{"compound": "La₂N₄NbO₂Ta", "space_group": "Pm", "method": "HSE06 hybrid DFT", "volume [Å³/atom]": 13.3}
{"compound": "Mg₂Si₃", "space_group": "Pnnm", "method": "r2SCAN meta-GGA", "volume [Å³/atom]": 19.2}
{"compound": "CoFe₄Hf", "space_group": "F4̄3m", "method": "HSE06 hybrid DFT", "volume [Å³/atom]": 14.0}
{"compound": "In (indium)", "space_group": "Pa3̄", "method": "PET-OMAD-S (machine-learned potential)", "volume [Å³/atom]": 26.1, "experiment": "In (I4/mmm): volume = 25.49 Å³/atom (diffraction)"}
{"compound": "As₄Cd₅Na₂P₂Zn₃", "space_group": "Fmm2", "method": "SevenNet-0 (machine-learned potential)", "volume [Å³/atom]": 23.4}
{"compound": "C6Cl2N4S2", "space_group": "P21/c", "system": "at 6 GPa", "method": "r2SCAN+D3(BJ)-ATM", "volume [Å³/atom]": 12.6, "experiment": "C6Cl2N4S2 (P21/c) at ambient pressure: volume = 15.53 Å³/atom (293 K, diffraction)"}
{"compound": "Bi4Se3Te3", "space_group": "R3m", "method": "DFT-LDA", "volume [Å³/atom]": 30.0}
{"compound": "SnGeS2Se2", "space_group": "Cm", "system": "-1% biaxial strain in the (100) plane", "method": "PET-MAD-S 1.6+D3(BJ) (machine-learned potential)", "volume [Å³/atom]": 22.5}
{"compound": "C₈MoSi₄Ti₃", "space_group": "R3m", "system": "at 3 gigapascals", "method": "PET-OMat-S (machine-learned potential)", "volume [Å³/atom]": 11.6}
{"compound": "In₆SiSr₂", "space_group": "P3̄m1", "method": "MACE-MPA-0 (machine-learned potential)", "volume [Å³/atom]": 27.7}
{"compound": "In2Al4As5Sb", "space_group": "P3m1", "system": "at 2 GPa", "method": "PET-OMat-S (machine-learned potential)", "volume [Å³/atom]": 25.7}
{"compound": "AlSiY₂", "space_group": "Amm2", "method": "r2SCAN meta-GGA", "volume [Å³/atom]": 23.5}
{"compound": "Co₂NiSi₅Ti", "space_group": "P3m1", "system": "uniaxial strain ε = +1.6% along [112̄0]", "method": "r2SCAN meta-GGA", "volume [Å³/atom]": 13.3}
{"compound": "Mo₃S₈V", "space_group": "P6₃/mmc", "method": "r2SCAN+rVV10", "volume [Å³/atom]": 17.7}
{"compound": "A15 Mo₃Pt", "space_group": "Pm3̄n", "system": "(001) biaxial strain, ε = -1%", "method": "MACE-MPA-0 (machine-learned potential)", "volume [Å³/atom]": 15.6, "experiment": "unstrained Mo3Pt (Pm-3n): volume = 15.50 Å³/atom (diffraction)"}
{"compound": "P₂PbSi", "space_group": "I4̄2d", "method": "rSCAN", "volume [Å³/atom]": 22.6}
{"compound": "CsInSe3", "space_group": "Cc", "method": "PET-OMAD-S (machine-learned potential)", "volume [Å³/atom]": 34.7}
{"compound": "CTaTi₂", "space_group": "P6₃/mmc", "system": "at 20 gigapascals", "method": "HSE06 hybrid DFT", "volume [Å³/atom]": 12.9}
{"compound": "C₂Si₅Sn", "space_group": "Pmm2", "method": "vdW-DF-cx", "volume [Å³/atom]": 14.9}
{"compound": "C₅H₁₃Cl₃N₂Mg", "space_group": "P2₁", "method": "SevenNet-0+D3(BJ) (machine-learned potential)", "volume [Å³/atom]": 10.6}
{"compound": "Ca6Si2NF", "space_group": "Fm-3m", "method": "WC", "volume [Å³/atom]": 21.2}
{"compound": "GeO₄Si", "space_group": "P4̄2₁m", "system": "(001) biaxial strain, ε = +1.6%", "method": "r2SCAN meta-GGA", "volume [Å³/atom]": 8.8}
{"compound": "Al₆AsGa₂N₄Sb₃", "space_group": "Cm", "system": "uniaxial strain ε = +4.5% along [010]", "method": "r2SCAN meta-GGA", "volume [Å³/atom]": 18.8}
{"compound": "C₁₈H₁₈Cl₂N₂O₂", "space_group": "P1̄", "system": "(010) biaxial strain, ε = -1%", "method": "rVV10", "volume [Å³/atom]": 9.6, "experiment": "unstrained C18H18Cl2N2O2 (P-1): volume = 10.47 Å³/atom (295 K, diffraction)"}
{"compound": "W₂B (ditungsten boride)", "space_group": "I4/mcm", "system": "at 6 gigapascals", "method": "r2SCAN+SOC", "volume [Å³/atom]": 12.1, "experiment": "W2B (I4/mcm) at ambient pressure: volume = 12.26 Å³/atom (diffraction)"}
{"compound": "C₂H₉N₄O₄P", "space_group": "Cc", "method": "PET-OMat-S+D3(BJ) (machine-learned potential)", "volume [Å³/atom]": 9.0, "experiment": "volume = 9.31 Å³/atom (293 K, diffraction)"}
{"compound": "Ag₃Cu₅", "space_group": "P2/m", "method": "PET-OMat-S (machine-learned potential)", "volume [Å³/atom]": 14.2}
{"compound": "AsGa₂In₂Sb₃", "space_group": "R3̄m", "system": "uniaxial strain ε = -2.25% along [0001]", "method": "DFT (PBEsol)", "volume [Å³/atom]": 24.0}
{"compound": "Y3Ni2Ag3", "space_group": "P-62m", "method": "DFT (PBEsol)", "volume [Å³/atom]": 19.6}
{"compound": "Al3BN3P", "space_group": "Cm", "method": "r2SCAN meta-GGA", "volume [Å³/atom]": 11.3}
{"compound": "C24H12B2N4S4", "space_group": "P-1", "system": "at 1 GPa", "method": "r2SCAN+D4", "volume [Å³/atom]": 11.4, "experiment": "C24H12B2N4S4 (P-1) at ambient pressure: volume = 12.65 Å³/atom (173 K, diffraction)"}
{"compound": "Al6S2OSe6", "space_group": "Imm2", "method": "DFT (PBEsol)", "volume [Å³/atom]": 23.3}